Q: What does r2SCAN+U give for Mn7O12 (space group Im-3) (remark: metallic, and in good metals electrons carry most of the heat)?
A: The bulk over shear modulus is 2.30, the longitudinal sound speed is 8.06 km/s, the transverse sound speed is 4.23 km/s, the mean sound speed is 4.73 km/s, the Debye temperature is 653 K and the minimum lattice thermal conductivity is 2.0 W/(m K).

Task: estimate the r2SCAN meta-GGA result for hexagonal Nb2GaN (space group P63/mmc, hexagonal) (remark: metallic, and in good metals electrons carry most of the heat).
Answer: bulk over shear modulus 1.93, longitudinal sound speed 6.66 km/s, transverse sound speed 3.69 km/s, mean sound speed 4.11 km/s, Debye temperature 510 K and minimum lattice thermal conductivity 1.4 W/(m K)

Q: What does r2SCAN+rVV10 give for monoclinic Bi(HSeO3)(SeO3) (space group Cc, monoclinic)?
A: The bulk over shear modulus is 1.44, the longitudinal sound speed is 3.08 km/s, the transverse sound speed is 1.85 km/s, the mean sound speed is 2.05 km/s, the Debye temperature is 252 K and the minimum lattice thermal conductivity is 0.65 W/(m K).

Q: What does r2SCAN meta-GGA give for face-centered cubic Sm (remark: metallic, and in good metals electrons carry most of the heat)?
A: The bulk over shear modulus is 1.92, the longitudinal sound speed is 2.88 km/s, the transverse sound speed is 1.60 km/s, the mean sound speed is 1.78 km/s, the Debye temperature is 164 K and the minimum lattice thermal conductivity is 0.32 W/(m K).
In the lab, Sm (R-3m) shows a longitudinal speed of sound of 2.89 km/s and a transverse speed of sound of 1.64 km/s. In the lab, Sm (rhombohedral, R-3m) shows a Debye temperature of 166 K (mean value).

Task: estimate the r2SCAN meta-GGA result for trigonal CaSnF6 (space group P312, trigonal).
Answer: bulk over shear modulus 1.85, longitudinal sound speed 3.91 km/s, transverse sound speed 2.19 km/s, mean sound speed 2.44 km/s, Debye temperature 293 K and minimum lattice thermal conductivity 0.75 W/(m K)

Task: estimate the r2SCAN meta-GGA result for NdMoO4Br (space group P-1).
Answer: bulk over shear modulus 2.64, longitudinal sound speed 4.12 km/s, transverse sound speed 2.07 km/s, mean sound speed 2.32 km/s, Debye temperature 259 K and minimum lattice thermal conductivity 0.64 W/(m K)

Task: estimate the r2SCAN+U result for cubic GdCu3Fe4O12 (space group Im-3, cubic).
Answer: bulk over shear modulus 2.05, longitudinal sound speed 7.42 km/s, transverse sound speed 4.03 km/s, mean sound speed 4.50 km/s, Debye temperature 621 K and minimum lattice thermal conductivity 1.9 W/(m K)

Task: estimate the r2SCAN+rVV10 result for monoclinic ordered Y2Ge0.5Si0.5Te (space group P2/m, monoclinic) (remark: metallic, and in good metals electrons carry most of the heat).
Answer: bulk over shear modulus 1.53, longitudinal sound speed 4.78 km/s, transverse sound speed 2.82 km/s, mean sound speed 3.13 km/s, Debye temperature 309 K and minimum lattice thermal conductivity 0.64 W/(m K)

Q: What does r2SCAN meta-GGA give for Ti3Nb3B4 (space group Amm2) (remark: metallic, and in good metals electrons carry most of the heat)?
A: The bulk over shear modulus is 1.45, the longitudinal sound speed is 8.04 km/s, the transverse sound speed is 4.82 km/s, the mean sound speed is 5.34 km/s, the Debye temperature is 691 K and the minimum lattice thermal conductivity is 1.9 W/(m K).

Q: What does r2SCAN meta-GGA give for apatite-type Sr5(PO4)3Br?
A: The bulk over shear modulus is 1.83, the longitudinal sound speed is 5.41 km/s, the transverse sound speed is 3.04 km/s, the mean sound speed is 3.39 km/s, the Debye temperature is 410 K and the minimum lattice thermal conductivity is 1.1 W/(m K).

Task: estimate the r2SCAN meta-GGA result for orthorhombic PrIr2B2 (space group Fddd, orthorhombic) (remark: metallic, and in good metals electrons carry most of the heat).
Answer: bulk over shear modulus 3.42, longitudinal sound speed 4.84 km/s, transverse sound speed 2.22 km/s, mean sound speed 2.50 km/s, Debye temperature 301 K and minimum lattice thermal conductivity 0.84 W/(m K)

Task: estimate the r2SCAN meta-GGA result for Mg3IrPt2 (space group P4/mmm) (remark: metallic, and in good metals electrons carry most of the heat).
Answer: bulk over shear modulus 3.83, longitudinal sound speed 4.02 km/s, transverse sound speed 1.77 km/s, mean sound speed 2.00 km/s, Debye temperature 240 K and minimum lattice thermal conductivity 0.69 W/(m K)